DFT results

Compound	Space group	Case	experimental value	Method	Remark	Result
Si₂CGe	P3m1	external pressure of 4 GPa	-	DFT-PBEsol	-	lattice parameter along the a axis 3.347 angstrom; unit cell dimension c 5.933 angstrom; density ρ 4.062 g/cm3; ⟨d_NN⟩ 2.012 angstrom; smallest first-neighbour distance of germanium 2.266 angstrom; maximum distance from Ge to its first-shell neighbors 2.353 angstrom
ZrTaCSi	R3m	-	-	SevenNet-l3i5 (machine-learned potential)	without LO-TO splitting	maximum zone-center phonon frequency (no LO-TO splitting) 553 cm-1
copper germanide (Cu₃Ge)	Pm3̄m	-	-	DFT-PBE	-	E_form 0.01 eV per atom
iridium platinum nickel silicide (IrPtNi₂Si₄)	Pm	-	-	SevenNet-0 (machine-learned potential)	-	E_form -0.62 eV per atom
ordered Hf₀.₄Zr₀.₆O₂	I4/mmm	-	-	mBJ	-	calculated band gap E_g 4.69 eV
La2CdSi	Amm2	-	-	WC	doubtful: the average over energy may be far from the value at the Fermi level itself, and can even change the other way	DOS near E_F (about ±0.2 eV) 1.060 states/eV per atom
L12 Fe₃Ga	Pm3̄m	ferromagnetic	-	DFT (LDA)	-	total magnetic moment per atom 1.66 μB/atom
α-TiO	-	-	a = 9.342 Å (polycrystal, powder XRD, on the paper's own axes), density 4.93 g/cm³ (α, monoclinic, theoretical density)	DFT-r2SCAN	-	lattice parameter along the a axis 9.321 angstrom; lattice parameter b 4.136 angstrom; unit cell dimension c 5.844 angstrom; density ρ 4.933 g/cm3; ⟨d_NN⟩ 2.043 angstrom; ∠(a, c) of the conventional cell 107.4 deg
β-Si₃N₄	P6₃/m	-	Si3N4 (amorphous): electron mass 0.5 m_e (film, approximate value)	rSCAN	-	average electron effective mass 0.49 m0
ordered Mo₀.₅W₀.₅S₂	P6̄m2	-	-	PBE+D3(BJ)	without LO-TO splitting	maximum zone-center phonon frequency (no LO-TO splitting) 467 cm-1
Ga₃PAsSb	Imm2	-	-	PET-OMat-S (machine-learned potential)	-	E_form -0.25 eV per atom
Fe3Co5	Pmm2	-	-	DFT-PBE	-	DOS near E_F (about ±0.2 eV) 0.891 states/eV per atom; spin polarization around the Fermi energy -59.38 %; largest on-site spin moment 2.580 μ_B
MgMn2F8	I422	-	-	PBE+U	-	lattice parameter along the a axis 5.264 angstrom; unit cell dimension c 9.926 angstrom
Ga2Al2P3As	Amm2	+1.2% uniaxial strain along [010]	-	HSE06@PBE	-	calculated band gap E_g 2.06 eV
LaPdSn	P-62m	-	-	MS2	-	DOS near E_F (about ±0.2 eV) 0.285 states/eV per atom
TiGeO₄	Cmmm	-	-	HSE03	-	calculated band gap E_g 2.53 eV
GeBiSbSe4	-	sheet	-	DFT-PBEsol	-	ionisation energy 5.43 eV
aluminum chloride (AlCl₃)	C2/m	biaxial ε_∥ = -1.5%, (001) plane	AlCl3 (C2/m): a = 5.914, b = 10.234, c = 6.148 Å (diffraction structure refinement, on the paper's own axes); unstrained AlCl3 (C2/m): density 2.44 g/cm³ (given as relative density)	PBE+D3(BJ)	-	lattice parameter along the a axis 5.846 angstrom; lattice parameter b 10.12 angstrom; unit cell dimension c 6.192 angstrom; density ρ 2.541 g/cm3; ⟨d_NN⟩ 2.319 angstrom; smallest first-neighbour distance of chlorine 2.318 angstrom
NaCuSn	P63/mmc	-	-	SevenNet-0 (machine-learned potential)	doubtful: it relaxed to a cell whose proportions differ from the given one's by over 8%	E_form -0.05 eV per atom
rutile (TiO₂)	-	strained +0.75% in shear between [100] and [001]	-	DFT-PBEsol	-	⟨d_NN⟩ 1.941 angstrom; smallest first-neighbour distance of titanium 1.941 angstrom; maximum distance from Ti to its first-shell neighbors 1.978 angstrom
ordered Ta₀.₅Nb₀.₅C	P6̄m2	+1.6% (0001) biaxial strain, out-of-plane dimension fixed	-	SevenNet-l3i5 (machine-learned potential)	-	min. optical phonon freq. at Γ (imag. as negative) 140.8 cm-1
SnPt₂Se₃S₃	-	2D form	-	PBE+D3(BJ)	doubtful	ionisation energy 5.62 eV
MgPb4Se2Te3	I-4m2	-	-	PET-MAD-S 1.6 (machine-learned potential)	-	E_form -0.51 eV per atom
6H-SiC	-	biaxial ε_∥ = -1.6%, (0001) plane	unstrained SiC (6H, P63mc): band gap 3.0 eV (indirect)	DFT-HSE06	-	calculated band gap E_g 2.88 eV